compound; symmetry; case; experiment; functional; V/N [Å³ per atom]
BaB6; Pm-3m, cubic; -; volume 11.11 Å³/atom (diffraction); PET-OMAD-S+D3(BJ) (machine-learned potential); 10.7
TiSiO4; P2, monoclinic; -; -; PBE; 16.7
Hg2Cd2SeTe3; R3m, rhombohedral; biaxially strained by +0.75% in the (0001) plane; -; PET-MAD-S 1.6+D3(BJ) (machine-learned potential); 33.5
NbTi2Zr2N5; C2/m, monoclinic; biaxially strained by -3% in the (001) plane; -; PET-MAD-S 1.6 (machine-learned potential); 10.4